DFT results

| crystal | symmetry | system | lab value | theory | remark | result |
|---|---|---|---|---|---|---|
| MoSeTe | P21/m, No. 11 | - | - | PBE+D3(BJ) | - | volume 22.4 Å³/atom |
| TiSnS4 | P2/m, No. 10 | 2D sheet, 1 layer | - | RPBE | - | electron affinity 6.07 eV |
| CdHg4S5 | Imm2, No. 44 | (100) face, 6.2 Å film | - | LDA | doubtful: it includes the strain energy of another functional's geometry | surface energy 0.48 J/m2 |
| SbInSeTe2 | R3m, No. 160 | 2D sheet, 1 layer | - | PBE+D3(BJ) | - | hole mass (harmonic mean over directions) 0.229 m_e |
| rutile GeO2 | P42/mnm | - | volume 9.26 Å³/atom (diffraction) | MACE-MPA-0 (machine-learned potential) | - | volume 9.7 Å³/atom |
| δ-titanium hydride | - | tin-on-titanium substitution, 1 in 16 | - | LDA | - | density of states within about 0.4 eV of the Fermi level 0.481 states/eV per atom |
| CGeSi4 | Imm2 | (010) surface, 3.6 Å film | - | PBEsol | - | electron affinity 4.23 eV |
| SnSi2Ge3 | I-4m2, No. 119 | (100) face, 6.1 Å film, hydrogen-capped | - | SevenNet-0 (machine-learned potential) | - | surface energy relative to the bulk and H2 molecules 0.127 J/m² |
| Pt2Ga3 | P-3m1 | Ni substituting for Pt, 1 in 12 | - | PBEsol | - | substitution energy 0.61 eV |
| KLaPdO3 | C2/m, No. 12 | (100) face, 6.5 Å film | - | PBE0@PBE | - | theoretical band gap 2.82 eV |
| MgZr | R-3m | (11-20) surface, 10.6 Å film | - | PET-OMat-S (machine-learned potential) | - | surface energy 1.24 J/m2 |
| B2SbAs | P-4m2 | - | - | PBEsol | - | bulk modulus 120 GPa |
| CdZnSe2 | P3m1, No. 156 | (11-20) face, 4.1 Å film | - | PBEsol | - | surface energy 0.27 J/m2 |
| zinc blende indium antimonide | F-43m, No. 216 | (110) face, 14.1 Å film | - | PW91 | doubtful: it includes the strain energy of another functional's geometry | surface energy 0.39 J/m2 |
| fluorite-type nickel disilicide | - | - | a = 5.395 Å (fluorite), density 4.83 g/cm³ (cubic, 298 K) | PBEsol | - | lattice constant a 5.399 Å; density 4.848 g/cm³; mean distance to the nearest neighbour 2.338 Å; shortest distance between two atoms 2.338 Å |
| InGaPAs | R3m | (11-20) surface, 8.1 Å film | - | PBEsol | - | electron affinity 3.97 eV |
| TiPdSi2 | P21/m, No. 11 | (010) face, 3.5 Å film | - | PBE | doubtful: it includes the strain energy of another functional's geometry | surface energy 1.42 J/m2 |
| GaAlAs2 | P3m1, No. 156 | (11-20) face, 8.0 Å film | - | r2SCAN+D4 | - | surface energy 0.82 J/m2 |
| RuRh3 | Pm-3m | - | - | PBEsol+D3(BJ)-ATM | - | density of states within about 0.4 eV of the Fermi level 1.187 states/eV per atom; shear modulus (Hill average) 201.8 GPa; Young's modulus (Hill average) 502.4 GPa; energy of mixing from Ru and Rh in the Fm-3m structure 5.720 meV/atom; Poisson's ratio (Hill average) 0.244; longitudinal speed of sound in a polycrystal 6.810 km/s |
| TiSiC2 | P3m1 | (11-20) surface, 4.9 Å film | - | HSEsol | - | ionization potential 4.68 eV |
| C49 titanium disilicide | Cmcm, No. 63 | - | - | rVV10 | - | density of states within about 0.2 eV of the Fermi level 0.272 states/eV per atom |
| Ti2AgZn | P4/mmm | - | - | PBE | - | density of states within about 0.2 eV of the Fermi level 0.983 states/eV per atom; mean Fermi velocity 3.462 10⁵ m/s; spin polarisation near the Fermi level -13.75 %; largest spin moment on one atom 0.724 μB |
| Zr2PtNi | P21/m, No. 11 | (010) face, 4.2 Å film | - | PBE | - | density of states within about 0.2 eV of the Fermi level 0.957 states/eV per atom |
| cementite-type Pd3P | - | (010) face, 7.4 Å film | - | PW91 | doubtful: it includes the strain energy of another functional's geometry | surface energy 1.12 J/m2 |